When ordered CdSe0.2S0.8 (space group #119) is calculated with HSE, the calculated E_g is 1.93 eV.

We ran r²SCAN on Al9 Co2 Y3 (space group #71) and found that its incompressibility is 93 GPa.

We ran r²SCAN on Os1 Sc2 Zn1 (space group #225) and found that its calculated E_g is 0.00 eV.

We ran r²SCAN on Ag1 Ca1 Sr2 (space group #62) and found that its G is 9 GPa and its elastic modulus is 23 GPa.

We ran r²SCAN on the (110) surface of B2 YZn (space group #221) and found that its work function is 3.61 eV.

We ran HSE on beta-strontium cyanamide and found that its calculated E_g is 4.38 eV.

We ran r²SCAN on La1 Ni2 Zn3 (space group #191) and found that its mean formation energy of a set of vacancies is 1.33 eV.

We ran RPBE on the (110) surface of Au5 Cd1 Ce1 (space group #119) and found that its O adsorption energy (RPBE) is -1.216 eV, its OOH adsorption energy (RPBE) is 2.35 eV and its E_ads(O) − E_ads(OOH) (RPBE) is -3.57 eV.

When B1 Er1 Ni4 (space group #191) is calculated with r²SCAN, the mass density is 9.57 g/cm^3, the formation energy ΔE_cp relative to the most competing phases is -21 meV/atom and the D(E_F) is 0.37 per eV per atom.

We ran r²SCAN on Hf1 Ni1 Si1 (space group #62) and found that its G is 115 GPa and its elastic modulus is 286 GPa.

We ran HSE on ZnAlAsS (space group Pmn21) and found that its calculated minimum direct band gap is 2.60 eV and its calculated band gap including spin-orbit coupling is 2.56 eV.

When Bi2SbSe3 (space group P-3m1) is calculated with r²SCAN, the calculated E_g is 0.00 eV.

When the (101) surface of rhenium dioxide trifluoride (space group #64) is calculated with r2SCAN+rVV10, the E_surf is 0.10 J m⁻².

We ran r²SCAN on UFeAl (space group Amm2) (remark: the magnetic order is undecided) and found that its largest atomic magnetic moment is 2.12 μB, its J_s is 0.22 T and its magnitude of the spin polarisation of the Fermi-level density of states is 43 %.

When Ca2 La1 N1 (space group #129) is calculated with r2SCAN+rVV10, the mass density is 3.35 g/cm^3, the formation energy ΔE_cp relative to the most competing phases is 39 meV/atom, the cohesion energy is 4.12 eV atom⁻¹ and the D(E_F) is 0.58 per eV per atom.

We ran r²SCAN on Co1 Dy1 Si2 (space group #63) and found that its volume is 16.0 A^3/atom. When it is measured, the volume is 15.94 Å³/atom (diffraction).